Calculated properties

PBEsol predicts that rhombohedral BiFeO3 in R3c has a largest atomic spin magnetic moment of 3.521 μ_B. As measured, BiFeO3 (R3c) has an ordered moment of 4.11 μB (rhombohedrally distorted perovskite, single crystal, for Fe). HSE06 gives LaRuSn3 in I4mm an electronic density of states near the Fermi level (within about 0.4 eV) of 0.332 states/eV per atom. r2SCAN+rVV10 predicts that FeTeO3F in P21/c (remark: not the ground state) has a largest atomic spin magnetic moment of 4.058 μ_B. B1WC predicts that Cd2HgC3N6 in C2/m (remark: doubtful: it includes the strain energy of another functional's geometry) has a CdCN2–HgCN2 mixing energy (R-3m endmembers as reference) of -0.185 meV/atom. CAM-B3LYP predicts that H2MnAsO5 in C2/c (remark: not the ground state) has a calculated largest Eg near the Fermi energy of 6.570 eV, a calculated energy separation between the highest filled and lowest empty states of 6.570 eV and a largest atomic spin magnetic moment of 3.458 μ_B. HSE06 gives a (11-20) slab of MgZnIn in P-6m2 (slab thickness = 6.9 Å) a calculated band-gap energy of 0.00 eV. PBEsol+SOC predicts that Cr2Cu2SbS6 in C2/m has a largest atomic spin magnetic moment of 2.683 μ_B and a largest absolute orbital contribution to an atom's magnetic moment of 0.026 μ_B. PBEsol gives Hf2ZrNi2Si3 in C2/m a bulk modulus K of 177 GPa. PBEsol+D3(BJ) gives Cd4SSe2Te in Amm2 (remark: doubtful: it includes the strain energy of another functional's geometry) a formation energy of -0.44 eV/atom. HSE06 predicts that Pt substituting for Rh (next to 11 Nb and 3 Rh) in Nb13Rh3 in Amm2 (1 in 6) has an electronic density of states near the Fermi level (within about 0.4 eV) of 0.643 states/eV per atom. PBEsol gives a (10-10) slab of cesium magnesium bromide in P63/mmc (slab thickness = 6.5 Å) an E_vac − E_VBM of 5.83 eV. MGGAC gives Sn2BO3Cl in P321 a hole effective mass mh* harmonically averaged over directions of 0.991 m_e. HSE06 predicts that a neutral O interstitial in ZrTi3Au4 in P4mm (32-atom cell) has an electronic density of states near the Fermi level (within about 0.4 eV) of 0.394 states/eV per atom. HSE12s predicts that ThSi2-type yttrium disilicide has an electronic density of states near the Fermi level (within about 0.4 eV) of 0.366 states/eV per atom. r²SCAN predicts that a Pt dopant on a Mn site (Pt_Mn) in Sr3MnN3 in Cmcm (1/4 substitution) has a substitution energy of 2.14 eV. r²SCAN predicts that a neutral vacancy on the Zr sublattice (V_Zr) (13-fold site) in Zr6AuSn2 in P31m (27 atoms/cell) has an avg. 1NN radial relaxation around the defect (+ outward, − inward) of -0.037 Å and a maximum atomic displacement in the host lattice of 0.141 Å. PBEsol gives Fe13Ir3 in P4/mmm a polycrystalline transverse sound velocity of 2.975 km/s and an elastic Debye temperature θD of 432.6 K. HSE06 predicts that AgCu3Al3 in R3m has a calculated band-gap energy of 0.00 eV. PBEsol gives a (110) slab of CsCl-type TmAu (slab thickness = 7.5 Å) a magnetic moment of 0.59 μB/atom. r²SCAN predicts that a neutral vacancy on the S sublattice (V_S) (site 2 of 7) in a sheet of Hf4S7Se (36 atoms/cell) has a vacuum work function of 4.86 eV. MS-B86bl predicts that a (10-10) slab of magnesium germanide in P-62m (slab thickness = 18.5 Å) has an electronic density of states near the Fermi level (within about 0.2 eV) of 0.205 states/eV per atom. PET-MAD-S 1.6 (machine-learned potential) gives Mg5Y in P4/mmm a cell volume per atom of 24.3 Å3/atom. r²SCAN gives IrBiSb in P21/c a minimum distance between any two atoms of 2.611 Å. HSE06 predicts that a Rh dopant on a Si site (Rh_Si) (site 1 of 2) in beta-B3Si (1/8 substitution) has a substitution energy of 1.13 eV.